{"compound": "SrMg2Ge2", "space_group": "I4/mmm", "method": "r²SCAN", "V/N [Å³/atom]": 23}
{"compound": "NaBaBO₃", "space_group": "C2/m, no. 12", "method": "r2SCAN+rVV10", "V/N [Å³/atom]": 13, "experimental value": "volume 13.51 Å³/atom (diffraction)"}
{"compound": "RbTl₂BSe₃", "space_group": "P2₁/m, no. 11", "method": "r2SCAN+rVV10", "V/N [Å³/atom]": 28}
{"compound": "KAlTe₂", "space_group": "I-42d, no. 122", "method": "HSE06", "V/N [Å³/atom]": 37}
{"compound": "Rb₃BAs₂", "space_group": "C2/c, no. 15", "method": "r2SCAN+rVV10", "V/N [Å³/atom]": 34, "experimental value": "volume 34.62 Å³/atom (diffraction)"}
{"compound": "Ca₂YbAl₂H₂", "space_group": "I4/mmm, no. 139", "method": "PBE", "V/N [Å³/atom]": 20}
{"compound": "RaPb₂F₆", "space_group": "I4/mmm, no. 139", "method": "HSE06", "V/N [Å³/atom]": 19}
{"compound": "ScAu₂Bi", "space_group": "P4/mmm, no. 123", "method": "r²SCAN", "V/N [Å³/atom]": 21}
{"compound": "Sr2Ge2SeS3", "space_group": "Cc", "method": "r²SCAN", "V/N [Å³/atom]": 25}
{"compound": "TlCuHfSe3", "space_group": "Cmcm", "method": "HSE06", "V/N [Å³/atom]": 24}
{"compound": "CaBeSi", "space_group": "P-6m2", "method": "r²SCAN", "V/N [Å³/atom]": 19}
{"compound": "LiBaCl3", "space_group": "P4/mbm", "method": "HSE06", "V/N [Å³/atom]": 24}
{"compound": "LiSn₂Se₃", "space_group": "C2/m, no. 12", "method": "r2SCAN+rVV10", "V/N [Å³/atom]": 24}
{"compound": "CsYZnTe3", "space_group": "Cmcm", "method": "r2SCAN+rVV10", "V/N [Å³/atom]": 36, "experimental value": "volume 35.46 Å³/atom (153 K, diffraction)"}
{"compound": "MnTe", "space_group": "F-43m", "method": "r2SCAN+rVV10", "V/N [Å³/atom]": 31, "experimental value": "MnTe (P63/mmc): volume 26.62 Å³/atom (diffraction)"}
{"compound": "Ni2ScSbO6", "space_group": "R3", "method": "r2SCAN+U", "V/N [Å³/atom]": 11}